At the r2SCAN+rVV10 level, r-BN (R3m) shows a volume of 9 Å³/atom. Measurements on BN (F-43m) find a volume of 5.91 Å³/atom (diffraction).
According to MN15-L, Cu₂SnTe₃ (No. 44) (at 1.5 GPa) has a density of states within about 0.2 eV of the Fermi level of 0.058 states/eV per atom.
At the GFN1-xTB (tight binding) level, Al₄As₂PSb (No. 82) (remark: without LO-TO splitting) shows a highest zone-center phonon frequency of 401 cm-1.
According to DFT-r2SCAN, In5GaP4Sb2 (C222) (-0.5% uniaxial strain along [010]) has a calculated smallest direct gap of 0.407 eV.
At the DFT-HSE06 level, Sr₂Pd₂FeRuGe₄ (No. 21) (remark: doubtful: the cell isn't fully relaxed) shows a volume of 19 Å³/atom.
According to MACE-MPA-0 (machine-learned potential), Hf2S (P63/mmc) (-1.5% biaxial strain in the (0001) plane) (remark: without LO-TO splitting) has a highest zone-center phonon frequency of 278 cm-1.
At the BLYP level, Rb₂SeBr₄ (No. 139) (remark: doubtful) shows a hole mass (harmonic mean over directions) of 8.506 m_e.
At the r2SCAN+D3(BJ) level, Pd3PtS8 (P-3m1) shows a formation energy of -0.4 eV/atom.